Simulation summary

NaF in P6₃/mmc
functional: HSE06
calculated minimum direct band gap: 7.930 eV
measured: NaF (Fm-3m): band gap 11.5 eV

W₂Mo₂S₃Se₅ in Pm, +2.4% (001) biaxial strain, out-of-plane dimension fixed
functional: PBE+D3(BJ)
calculated minimum direct band gap: 1.202 eV

zinc-blende ZnS in F4̄3m, +3% (001) biaxial strain, out-of-plane dimension fixed
functional: HSE06@PBE
calculated minimum direct band gap: 2.814 eV
measured: unstrained ZnS (β, F-43m): band gap 3.54 eV (300 K)

2H-SnS2 in P-3m1, +5.4% shear strain between [1-100] and [0001]
functional: GW (G₀W₀@PBE)
calculated minimum direct band gap: 2.466 eV
measured: unstrained SnS2 (P-3m1): smallest direct gap 2.88 eV (optical measurement)

PbSi4C7 in P-6, +0.75% uniaxial strain along [1-100]
functional: PBE+D3(BJ)
calculated minimum direct band gap: 0.202 eV

rutile-type SiO₂
functional: PBE0
calculated minimum direct band gap: 7.963 eV
measured: optical gap 8.75 eV (single crystal, 290 K, optical absorption threshold)

tetragonal BaTiO₃ in P4mm, +1% (001) biaxial strain, out-of-plane dimension fixed
functional: GW (G₀W₀@LDA)
calculated minimum direct band gap: 3.759 eV
measured: unstrained BaTiO3 (tetragonal, P4mm): smallest direct gap 3.05 eV (single crystal, 298 K, from k^2 extrapolation, optical absorption edge)

SnGa₂O₄ in Ama2, shear strain of +6.75% between the [001] and [100] directions
functional: HSE06@PBE
calculated minimum direct band gap: 4.080 eV

GeSi2 in I-4m2, +2% uniaxial strain along [001]
functional: HSE06@PBE
calculated minimum direct band gap: 1.337 eV

ZnSnGe₂O₄ in Cm
functional: rev-vdW-DF2
calculated minimum direct band gap: 1.356 eV

Zn₇HgSe₆Te₂ in Amm2, same cell size and shape as Cd₇HgSe₆Te₂
functional: PBEsol
remark: doubtful: the gap is so narrow that the bands may be crossed or inverted
calculated minimum direct band gap: 0.081 eV

ScGa₂N₃ in P3m1
functional: HSE06
calculated minimum direct band gap: 3.289 eV

CuPt-ordered Ga2PAs in R3m
functional: PBE
calculated minimum direct band gap: 1.024 eV
measured: GaP0.5As0.5 (alloy, F-43m): smallest direct gap 2.04 eV (polycrystal, 1e+17 carriers per cm³, 300 K, electroreflectance)

PbSb₂O₆ in P3̄1m, (112̄0) plane strained biaxially by +1.5%
functional: PBE
calculated minimum direct band gap: 2.443 eV

monoclinic HfO2 in P21/c
functional: GW (G₀W₀@PBE)
calculated minimum direct band gap: 5.711 eV
measured: smallest direct gap 5.61 eV (monoclinic, powder, 300 K, diffuse reflectance)

Pb₂O₃ in P2₁/c, uniaxial strain ε = +3.6% along [100]
functional: HSEsol
calculated minimum direct band gap: 2.097 eV